First-principles data

Task: estimate the hybrid DFT (HSE06) result for monoclinic Na2Al2As3 (space group P2_1/c) (-1.2% (010) biaxial strain).
Answer: volume 22 Å³/atom
Experimentally, unstrained Na2Al2As3 (P21/c) has a volume of 22.70 Å³/atom (diffraction).

Q: What does DFT-PBEsol give for Mn23B6 (space group Fm-3m) (at 1.5 GPa) (remark: doubtful)?
A: The volume is 9 Å³/atom.

Q: What does Stillinger-Weber (force field) give for rhombohedral Cd6HgS3Te4 (space group R3m)?
A: The volume is 30 Å³/atom.

Q: What does hybrid DFT (HSE06) give for tetragonal Mn8Sn (space group I4/mmm)?
A: The volume is 11 Å³/atom.

Q: What does GAM give for monoclinic La2Mo2C3 (space group C2/m)?
A: The volume is 17 Å³/atom.

Task: estimate the DFT (r2SCAN) result for monoclinic CsTiSe2 (space group C2/c).
Answer: volume 36 Å³/atom

Task: estimate the DFT (r2SCAN) result for orthorhombic AgGaSe2 (space group Ama2).
Answer: volume 25 Å³/atom
In the lab, AgGaSe2 (I-42d) shows a volume of 24.26 Å³/atom (diffraction).

Q: What does DFT (r2SCAN) give for Mg5Zr3 (space group I4/mmm) (-4.5% biaxial strain in the (001) plane)?
A: The volume is 21 Å³/atom.

Task: estimate the r2SCAN+rVV10 result for orthorhombic TiVO4 (space group Pmc2_1).
Answer: volume 11 Å³/atom

Q: What does PET-OMat-S (machine-learned potential) give for AgCrRh2 (space group P4/mmm)?
A: The volume is 14 Å³/atom.

Q: What does DFT (r2SCAN) give for tetragonal SiGe3 (space group I-42d)?
A: The volume is 22 Å³/atom.

Q: What does PET-OMat-S (machine-learned potential) give for tetragonal Fe3Ni4Si (space group I4/mmm)?
A: The volume is 11 Å³/atom.

Q: What does DFT-PBEsol give for monoclinic Ti2Rh2ZnCu (space group C2/m)?
A: The volume is 14 Å³/atom.

Task: estimate the AM05 result for tetragonal Zr6WPd (space group I4/mmm).
Answer: volume 20 Å³/atom

Task: estimate the r2SCAN+rVV10 result for monoclinic Al2Ga4SbPAs4 (space group Cm).
Answer: volume 23 Å³/atom

Q: What does DFT-PBEsol give for Y2ScInSb4 (space group I-4m2)?
A: The volume is 28 Å³/atom.

Task: estimate the DFT-PBEsol result for Fe2AlB2 (space group Cmmm) (+3.6% uniaxial strain along [100]).
Answer: volume 9 Å³/atom
Experiment gives unstrained Fe2AlB2 (Cmmm) a volume of 9.28 Å³/atom (diffraction).

Q: What does PET-OMAD-S (machine-learned potential) give for triclinic La4Y3AlO12 (space group P-1) (-2.4% (100) biaxial strain)?
A: The volume is 14 Å³/atom.

Q: What does hybrid DFT (HSE06) give for orthorhombic MgZnLa2In2 (space group Immm)?
A: The volume is 28 Å³/atom.

Q: What does DFT-PBEsol give for monoclinic SnGe4Te5 (space group Cm)?
A: The volume is 27 Å³/atom.

Q: What does DFT-PBEsol give for tetragonal WPd4 (space group I4/m)?
A: The volume is 15 Å³/atom.

Task: estimate the PET-OMAD-S (machine-learned potential) result for Ag5Au2 (space group C2/m) (+1% biaxial strain in the (100) plane).
Answer: volume 17 Å³/atom

Q: What does DFT (r2SCAN) give for tetragonal Mn2Ni2PdCu (space group I4/mmm) (ordered I4/mmm structure with 67% unlike-atom pairs)?
A: The volume is 13 Å³/atom.

Q: What does DFT (r2SCAN) give for epsilon1-Cu3Ge (space group Pmmn)?
A: The volume is 12 Å³/atom.